First-principles data

| compound | space group | case | method | remark | result | expt. |
|---|---|---|---|---|---|---|
| Ti2N2ClBr | Pmm2 | - | PBE+D3(BJ) | doubtful | orientationally averaged electronic relative permittivity ε_r,∞ 10.75; n_∞ (orientational average) 3.278 | - |
| TiGeO₄ | Cmmm | +0.5% biaxial strain in the (010) plane | PBEsol | doubtful | orientationally averaged electronic relative permittivity ε_r,∞ 6.020 | - |
| CsRbSnBr6 | F-43m | - | PBE | - | orientationally averaged electronic relative permittivity ε_r,∞ 3.275; n_∞ (orientational average) 1.810; birefringence (n_e − n_o) 0.000 | - |
| Tl3SbS3 | R3m | +2.25% uniaxial strain along [11-20], other dimensions held | PBEsol | doubtful | orientationally averaged electronic relative permittivity ε_r,∞ 11.07; n_∞ (orientational average) 3.327 | - |
| ScAl₂N₃ | P6₃mc | on the lattice of GaAl2N3 | AM05 | - | orientationally averaged electronic relative permittivity ε_r,∞ 5.495; n_∞ (orientational average) 2.344; birefringence (n_e − n_o) -0.015 | - |
| orthorhombic barium titanate | - | - | PBEsol | - | orientationally averaged electronic relative permittivity ε_r,∞ 6.032; n_∞ (orientational average) 2.456 | refractive index = 2.395 (orthorhombic, at 589 nm, least principal value); BaTiO3 (P4mm): electronic permittivity = 5.4 |
| alpha-NaOH | Cmcm | - | PBE | - | orientationally averaged electronic relative permittivity ε_r,∞ 2.337 | - |
| InGa₃Al₂N₆ | P-4m2 | +3% biaxial strain in the (001) plane | r²SCAN | - | orientationally averaged electronic relative permittivity ε_r,∞ 5.673 | - |
| niobium pentoxide (Nb₂O₅) | I4/mmm | - | PBEsol | doubtful | orientationally averaged electronic relative permittivity ε_r,∞ 4.950; n_∞ (orientational average) 2.225 | Nb2O5 (B, C2/c): refractive index = 2.64 (at 632.8 nm) |
| wurtzite GaN | P63mc | +1.5% biaxial strain in the (0001) plane | PBE+D3(BJ) | - | orientationally averaged electronic relative permittivity ε_r,∞ 6.138; n_∞ (orientational average) 2.478 | unstrained GaN (P63mc): electronic permittivity = 5.35; unstrained GaN (wurtzite, P63mc): refractive index = 2.4 (at 555 nm, 300 K) |
| Sn₃PtS₈ | R-3m | - | PBE | doubtful | orientationally averaged electronic relative permittivity ε_r,∞ 7.514; n_∞ (orientational average) 2.741 | - |
| GeSiO4 | Cmmm | at 8 GPa | PBEsol | - | orientationally averaged electronic relative permittivity ε_r,∞ 3.901; n_∞ (orientational average) 1.975 | - |
| tetragonal germanium dioxide | - | +2.25% biaxial strain in the (001) plane, other dimensions held | PBE | doubtful | orientationally averaged electronic relative permittivity ε_r,∞ 4.819; n_∞ (orientational average) 2.195 | unstrained GeO2 (P42/mnm): electronic permittivity = 4.4 (along c); unstrained GeO2 (crystalline, 6-coordinated Ge, P42/mnm): refractive index = 2.016 (at 589 nm, mean over crystal directions if anisotropic) |
| rock-salt CsBr | Fm-3m | - | PBE+D3(BJ) | - | orientationally averaged electronic relative permittivity ε_r,∞ 2.578; n_∞ (orientational average) 1.606; birefringence (n_e − n_o) 0.000 | CsBr (Pm-3m): electronic permittivity = 2.78, refractive index = 1.66 (typical value) |
| tetragonal CaTiO3 | I4/mcm | - | PBEsol | - | orientationally averaged electronic relative permittivity ε_r,∞ 6.360; n_∞ (orientational average) 2.522; birefringence (n_e − n_o) 0.012 | CaTiO3 (perovskite, Pnma): electronic permittivity = 6.3, refractive index = 2.34 (mean index), size of the birefringence = 0.017 (at 589 nm) |
| TiSi₂C₃ | I-4m2 | - | r²SCAN | doubtful | orientationally averaged electronic relative permittivity ε_r,∞ 9.753 | - |
| wurtzite zinc oxide | P6₃mc | - | PBEsol | doubtful | orientationally averaged electronic relative permittivity ε_r,∞ 5.634 | electronic permittivity = 3.75 (wurtzite) |
| calcium fluoride (CaF₂) | Fm-3m | +2% biaxial strain in the (001) plane, other dimensions held | PBEsol | - | orientationally averaged electronic relative permittivity ε_r,∞ 2.258; n_∞ (orientational average) 1.502; birefringence (n_e − n_o) -0.007 | CaF2 (Fm-3m): size of the birefringence = 0.0025 (evaporated film, from columnar microstructure, optic axis normal to film); unstrained CaF2 (Fm-3m): refractive index = 1.434 (average index); unstrained CaF2 (fluorite, Fm-3m): electronic permittivity = 2.05 (300 K, FT-IR reflectivity and transmittance with Lorentz fit) |
| Sr3NCl3 | Pm-3m | - | PBEsol | doubtful | orientationally averaged electronic relative permittivity ε_r,∞ 4.853; n_∞ (orientational average) 2.203 | - |
| ScInO₃ | Cm | - | r2SCAN+D3(BJ) | - | orientationally averaged electronic relative permittivity ε_r,∞ 4.285; n_∞ (orientational average) 2.070 | - |
| Al₂PAs | P3m1 | +3% uniaxial strain along [0001] | r2SCAN+D3(BJ) | - | orientationally averaged electronic relative permittivity ε_r,∞ 7.773 | - |
| zinc-blende silver iodide | - | -3% biaxial strain in the (001) plane | PBE | doubtful | orientationally averaged electronic relative permittivity ε_r,∞ 5.182; n_∞ (orientational average) 2.276 | unstrained AgI (sphalerite, F-43m): refractive index = 2.22 (at 589 nm); unstrained AgI (zincblende, F-43m): electronic permittivity = 4.9 |
| Al₂B₃N₄P | Imm2 | +2.25% shear strain between [001] and [100] | PBE | doubtful | orientationally averaged electronic relative permittivity ε_r,∞ 6.233; n_∞ (orientational average) 2.497 | - |
| Ga₂BP₃ | Imm2 | -1.5% biaxial strain in the (001) plane | PBEsol | doubtful | orientationally averaged electronic relative permittivity ε_r,∞ 10.86; n_∞ (orientational average) 3.295 | - |
| lead titanate (PbTiO₃) | Amm2 | - | PBEsol | - | orientationally averaged electronic relative permittivity ε_r,∞ 7.098; n_∞ (orientational average) 2.664 | PbTiO3 (P4mm): electronic permittivity = 6.25; PbTiO3 (tetragonal, P4mm): refractive index = 2.75 (at 589 nm) |
| RuFeS₄ | P2/m | +1.5% biaxial strain in the (010) plane, other dimensions held | PBEsol | doubtful | orientationally averaged electronic relative permittivity ε_r,∞ 20.19; n_∞ (orientational average) 4.494 | - |
| Cu₂InGaO₄ | P2/m | - | PBEsol | doubtful | orientationally averaged electronic relative permittivity ε_r,∞ 5.712; n_∞ (orientational average) 2.390 | - |
| zinc-blende BP | F-43m | - | PBE | - | orientationally averaged electronic relative permittivity ε_r,∞ 9.115; n_∞ (orientational average) 3.019; birefringence (n_e − n_o) 0.000 | electronic permittivity = 8.2 (zinc-blende), refractive index = 3.1 (zincblende, 300 K) |
| AsNbO₄ | Cmmm | - | PBEsol | doubtful | orientationally averaged electronic relative permittivity ε_r,∞ 15.64; n_∞ (orientational average) 3.955 | - |
| B3 aluminum phosphide | - | - | LDA | - | orientationally averaged electronic relative permittivity ε_r,∞ 8.322; n_∞ (orientational average) 2.885; birefringence (n_e − n_o) 0.000 | electronic permittivity = 7.54, refractive index = 3 (zincblende, 300 K) |
| WMoS₂Se₂ | P-6m2 | -1% biaxial strain in the (0001) plane | PBE+D3(BJ) | doubtful | orientationally averaged electronic relative permittivity ε_r,∞ 13.28 | - |
| calcium sulfide (CaS) | Fm-3m | on the lattice of SrS | PBEsol | - | orientationally averaged electronic relative permittivity ε_r,∞ 4.889; n_∞ (orientational average) 2.211; birefringence (n_e − n_o) 0.000 | - |